First-principles data

- As₄Na₄PdPt [No. 12]: PBE formation energy -0.43 eV/atom
- monoclinic gallium oxide: PBE+D3(BJ) (remark: doubtful: it includes the strain energy of another functional's geometry) formation energy -1.88 eV/atom; vs lab value: formation enthalpy = -1089.1 kJ/mol (monoclinic, 298 K)
- gamma-germanium nitride [No. 227]: LDA (remark: doubtful: it includes the strain energy of another functional's geometry) formation energy -0.42 eV/atom; vs lab value: Ge3N4 (phase not stated): formation enthalpy = -67 kJ/mol (298 K)
- Ta5NbN6 [P-62m]: PET-OMat-S (machine-learned potential) formation energy -1.18 eV/atom
- ordered ZnS₀.₆Se₀.₄ [No. 160]: PBEsol formation energy -0.74 eV/atom
- ordered Cd₀.₅Zn₀.₅Cl₂ [No. 10]: PBE (remark: doubtful: it includes the strain energy of another functional's geometry) formation energy -1.08 eV/atom
- PtNiSi2 [Pmc21]: SevenNet-l3i5 (machine-learned potential) formation energy -0.60 eV/atom
- Pd3Ni5 [Pm]: AM05 (remark: doubtful: it includes the strain energy of another functional's geometry) formation energy 0.10 eV/atom
- ordered PtS₀.₅Se₁.₅ [No. 8]: PBEsol formation energy -0.40 eV/atom
- CdSSeZn [No. 156]: revPBE (remark: doubtful: it includes the strain energy of another functional's geometry) formation energy -0.66 eV/atom
- ε-dititanium nitride: PBEsol (remark: doubtful: it includes the strain energy of another functional's geometry) formation energy -1.63 eV/atom; vs lab value: formation enthalpy = -397.4 kJ/mol (handbook value quoted as experimental)
- GaO₃Sc [No. 12]: PBEsol (remark: doubtful: it includes the strain energy of another functional's geometry) formation energy -2.73 eV/atom
- Ge₄Pt [No. 125]: r2SCAN (remark: doubtful: it includes the strain energy of another functional's geometry) formation energy 0.01 eV/atom
- Ta2WMoN4 [Cm]: PBEsol formation energy -0.52 eV/atom
- ordered AlP₀.₂₅Sb₀.₇₅ [No. 8]: LDA (remark: doubtful: it includes the strain energy of another functional's geometry) formation energy -0.21 eV/atom
- Ba₃GeO₅ [No. 140]: SevenNet-0 (machine-learned potential) formation energy -2.53 eV/atom
- ordered Ta₀.₇₅Nb₀.₂₅C [No. 221]: PBE formation energy -0.64 eV/atom
- AlNiY [No. 189]: PBE formation energy -0.61 eV/atom
- Hf₄S₃SeTe₄, ultrathin sheet: WC (remark: doubtful: it includes the strain energy of another functional's geometry) formation energy -1.15 eV/atom
- AgZn₂ [No. 194]: MACE-MPA-0 (machine-learned potential) formation energy -0.03 eV/atom
- Bi₂SSeTe [No. 160]: optB88-vdW (remark: doubtful: it includes the strain energy of another functional's geometry) formation energy -0.40 eV/atom
- nickel selenide [No. 129]: optB86b-vdW (remark: doubtful: it includes the strain energy of another functional's geometry) formation energy -0.22 eV/atom; vs lab value: NiSe (phase not stated): formation enthalpy = -14.1 kcal/mol (298 K)
- Co₆Ge₆Ti [No. 191]: PET-OMat-S (machine-learned potential) formation energy -0.29 eV/atom
- Cl₂INa₃ [No. 164]: PBEsol (remark: doubtful: it includes the strain energy of another functional's geometry) formation energy -1.67 eV/atom